With r2SCAN+rVV10//rev-vdW-DF2, we obtain for ZrSi2-type HfSi2 a ΔEf of -0.59 eV per atom.
Calculations on orthorhombic WP2 with RPBE//rev-vdW-DF2 (remark: not checked against measurements) yield a ΔEf (from solid W and black phosphorus) of -0.37 eV per atom.
Calculations on Hf7P4 (No. 12) with RPBE//rev-vdW-DF2 (remark: not checked against measurements) yield a ΔEf (from solid Hf and black phosphorus) of -1.04 eV per atom.
In experiments on VF3 (R-3c), the formation enthalpy is -319 kcal/mol (298 K). With rev-vdW-DF2, we obtain for VF3 (R-3c) (remark: not checked against measurements; open d shells are described poorly without a U) a ΔEf of -2.96 eV per atom.
Experimentally, Mo2N (I41/amd) has a formation enthalpy of -81.9 kJ/mol (at 298 K, by combustion calorimetry). Calculations on tetragonal Mo2N with optB88-vdW//rev-vdW-DF2 (remark: not checked against measurements; has imaginary modes) yield a ΔEf of -0.38 eV per atom.
In the lab, Nb3Al (Pm-3n) shows a formation enthalpy of -77 kJ/mol (powder, 298 K, Knudsen effusion vapour pressure). Calculations on A15 Nb3Al (No. 223) with rev-vdW-DF2 yield a ΔEf of -0.17 eV per atom.
Calculations on Ti8C5 (No. 166) with RPBE//rev-vdW-DF2 (remark: not checked against measurements) yield a ΔEf of -0.73 eV per atom.
Experimentally, Ni31Si12 (P321) has a formation enthalpy of -1850 kJ/mol, or -0.4459 eV/atom. With RPBE//rev-vdW-DF2, we obtain for gamma-Ni31Si12 a ΔEf of -0.46 eV per atom.
Calculations on monoclinic Nb12O29 with RPBE//rev-vdW-DF2 (remark: not checked against measurements; has imaginary modes; open d shells are described poorly without a U) yield a ΔEf of -2.51 eV per atom.
When Ni3B (Pnma) is measured, the formation enthalpy is -88.9 kJ/mol (orthorhombic, 298 K). With optB88-vdW//rev-vdW-DF2, we obtain for Ni3B (Pnma) (remark: not checked against measurements) a ΔEf of -0.23 eV per atom.
Measurements on Al3Sc (Pm-3m) find a formation enthalpy of -174 kJ/mol (L12 ordered cubic, 300 K). With RPBE on r2SCAN geometries, we obtain for Al3Sc (No. 221) a ΔEf of -0.44 eV per atom.
Calculations on Ti3O (P-31c) with rev-vdW-DF2 (remark: not checked against measurements) yield a ΔEf of -1.50 eV per atom.
Experiment gives VB2 (P6/mmm) a formation enthalpy of -203.67 kJ/mol (298 K). Calculations on AlB2-type VB2 with rev-vdW-DF2 (remark: not checked against measurements) yield a ΔEf of -0.75 eV per atom.
In experiments on ZrO2 (P21/c), the formation enthalpy is -1094.3 kJ/mol (monoclinic, 298 K). With r2SCAN+rVV10//rev-vdW-DF2, we obtain for monoclinic ZrO2 (remark: not checked against measurements) a ΔEf of -3.81 eV per atom.
Calculations on alpha-PtI4 with optB88-vdW//rev-vdW-DF2 (remark: not checked against measurements) yield a ΔEf (from solid Pt and I₂ gas) of -0.50 eV per atom.
With optB88-vdW//rev-vdW-DF2, we obtain for HfI4 (No. 15) (remark: not checked against measurements; has imaginary modes) a ΔEf (from solid Hf and I₂ gas) of -1.29 eV per atom.
In experiments on Ti2O3 (R-3c), the formation enthalpy is -3.151 eV/atom (298 K). Calculations on Th2S3-type Ti2O3 (No. 62) with RPBE//rev-vdW-DF2 (remark: not checked against measurements) yield a ΔEf of -2.63 eV per atom.
Measurements on Mo3Si (Pm-3n) find a formation enthalpy of -116.4 kJ/mol (cubic). Calculations on A15 Mo3Si (Pm-3n) with RPBE//rev-vdW-DF2 yield a ΔEf of -0.31 eV per atom.
With r2SCAN+rVV10//rev-vdW-DF2, we obtain for Hf5Si4 (No. 92) a ΔEf of -0.87 eV per atom.
With rev-vdW-DF2, we obtain for TaI5 (Pnma) (remark: not checked against measurements) a ΔEf (from solid Ta and I₂ gas) of -0.78 eV per atom.
Calculations on Rh3Si4 (No. 62) with RPBE//rev-vdW-DF2 yield a ΔEf of -0.69 eV per atom.
With rev-vdW-DF2, we obtain for PdF4 (Fdd2) (remark: not checked against measurements; counts from a falsely ferromagnetic state of an element) a ΔEf of -1.25 eV per atom.
Measurements on MoN (phase not stated) find a formation enthalpy of -17 kcal/mol. Calculations on MoN (No. 62) with RPBE on rescaled r2SCAN geometries yield a ΔEf of -0.23 eV per atom.
With rev-vdW-DF2, we obtain for IrI3 (Fddd) (remark: not checked against measurements) a ΔEf (from solid Ir and I₂ gas) of -0.42 eV per atom.